First-principles data

With vdW-DF-cx, we obtain for CsCl-type TlI [Pm-3m] a volume of 36 Å³ per atom. Measurements on it find a volume of 36.99 Å³/atom (diffraction). Calculations on lithium metaborate [P2_1/c, #14] with vdW-DF2 yield a volume of 10 Å³ per atom. Experiment gives LiBO2 (P21/c) a volume of 9.26 Å³/atom (diffraction).